Calculated properties

When the (001) surface of IrRh8 (I4/mmm) (5.7 Å film) is calculated with HSE, the calculated E_gap is 0.0 eV.
When the (100) facet of In3Al2P2As3 (Imm2) (d_slab = 6.2 Å) is calculated with HSE, the calculated E_gap is 0.9 eV.
When the (001) facet of Hf2Ni3Cu4 (C2/m) (d_slab = 12.0 Å) is calculated with r²SCAN, the calculated E_gap is 0.0 eV.
We ran HSE on the (001) surface of Mn5Co6Si (Immm) (11.9 Å film) and found that its calculated E_gap is 0.0 eV.
We ran PBEsol+DMFT on the (10-10) facet of V2W (P6_3/mmc) (d_slab = 4.2 Å) and found that its calculated E_gap is 0.0 eV.
When Bi2Se2Te (Immm) is calculated with HSE, the calculated E_gap is 0.9 eV. When Bi2Se2Te (alloy, R-3m) is measured, the band gap is 0.25 eV (ARPES at 10-80 K).
When LaCoC (P2_1/c) is calculated with HSE12s+SOC (remark: doubtful), the calculated E_gap is 0.3 eV.
We ran HSE06+D3 on a nanosheet of InBiS (C2/m) (2-layer) and found that its calculated E_gap is 1.6 eV.